Simulation summary

[GGA-PBEsol] Cu2NBr (C2): mean Fermi velocity ⟨vF⟩ = 2.138 10⁵ m/s
[GGA-PBEsol] Fe2AlO4 spinel (Fd-3m): atomic volume = 10 Å^3/atom
[GGA-PBEsol] trigonal Pb3Ge5 (P3m1): ΔEf = 0.3 eV per atom
[r2SCAN meta-GGA] rhombohedral Li2TaNbO6 (R3), +0.8% isotropic strain within the (0001) plane (remark: doubtful): average electron effective mass = 1.31 m₀
[PBE+rVV10L] hexagonal BN, -1.5% isotropic strain within the (0001) plane: atomic volume = 9 Å^3/atom [measured: unstrained BN (P63/mmc): volume = 9.04 Å³/atom (diffraction)]
[RPBE] CuI, sheet, in-plane uniaxial ε = -3%, ⊥ shortest lattice translation: calculated lowest direct bandgap = 2.266 eV
[MACE-MPA-0 (machine-learned potential)] orthorhombic TiWSi4 (F222): lowest q = 0 optical phonon frequency ν_opt (minus sign if imaginary) = 149.4 cm⁻¹
[r2SCAN meta-GGA] monoclinic PdSb2 (C2/c), -3.6% biaxial strain in (001), no Poisson relaxation: energy relative to the unstrained structure = 38.68 meV per atom, direction-averaged in-plane stress σip (positive for tension) = -7.166 GPa
[PBE+D3] trigonal SnNCl (P3m1): atomic volume = 19 Å^3/atom
[PBEsol0] ScBiO4 (I-4): calculated electronic band gap = 4.7 eV
[GGA-PBEsol] trigonal Mg2ZnO3 (P-3m1), uniaxial strain ε = +1.6% along [0001]: orientationally averaged effective hole mass (harmonic average) = 1.056 m₀, energy relative to the unstrained structure = 2.210 meV per atom, uniaxial tensile stress (negative in compression) = 4.679 GPa
[GGA-PBEsol] tetragonal La3TiAl2O9 (P4/mmm): density of states within about 0.4 eV of the Fermi energy = 0.191 states/eV per atom, spin polarisation of the electronic states near the Fermi level = 25.76 %
[mBJ] HfTiNb2O8 (I-42m): magnetic moment per atom = 0.2 Bohr magnetons per atom
[PET-MAD-S 1.6 (machine-learned potential)] tetragonal IrCoNiSi6 (I4mm), -3% isotropic strain within the (001) plane: energy relative to the unstrained structure = 12.29 meV per atom, direction-averaged in-plane stress σip (positive for tension) = -4.848 GPa
[HSEsol] TiSnS4, sheet, biaxial strain ε∥ = +1.2%: electron affinity χ = 6.3 eV
[r²SCAN+rVV10] trigonal MgCoO2 (P3m1) (remark: not the ground state; doubtful: it includes the strain energy of another functional's geometry): ΔEf = -2.0 eV per atom
[r2SCAN meta-GGA] hexagonal HfMo2N3 (P6_3/mmc), +3% isotropic strain within the (11-20) plane: density of states within about 0.4 eV of the Fermi energy = 0.350 states/eV per atom, energy relative to the unstrained structure = 39.11 meV per atom, direction-averaged in-plane stress σip (positive for tension) = 19.44 GPa
[r2SCAN meta-GGA] rock-salt BaSe (Fm-3m), +2.4% biaxial strain in the (001) plane (remark: without LO-TO splitting): highest phonon wavenumber at q = 0 (without LO–TO splitting) = 116 cm⁻¹ [measured: unstrained BaSe (Fm-3m): highest zone-centre phonon = 100 cm⁻¹ (infrared reflection TO mode)]
[rev-vdW-DF2] Mo2SSe3, sheet, uniaxial strain of +4% parallel to the shortest primitive vector (remark: without LO-TO splitting): highest phonon wavenumber at q = 0 (without LO–TO splitting) = 400 cm⁻¹
[GGA-PBEsol] orthorhombic PbSi3C4 (Pmm2): B0 = 186 GPa
[PBE0@PBE] orthorhombic LiO4Cl (Cmcm): calculated electronic band gap = 8.9 eV
[r²SCAN0] trigonal WMoS2Se2 (P3m1), uniaxial strain ε = -2% along [11-20]: calculated electronic band gap = 1.6 eV [measured: WMoS2Se2 (alloy, P63/mmc): optical gap = 1.74 eV (nanostructure, UV-Vis absorbance)]
[DFT-LDA] tetragonal Ru2Ir3Si10 (I4/mmm), using the Ru2Co3Si10 cell parameters: density of states within about 0.4 eV of the Fermi energy = 0.376 states/eV per atom
[GGA-PBE] rhombohedral TiSiO4 (R3m): energy relative to the F-43m ordering = 12.48 meV per atom, orientationally averaged effective hole mass (harmonic average) = 1.521 m₀, maximum phonon frequency at Γ (simulation cell) = 1152 cm⁻¹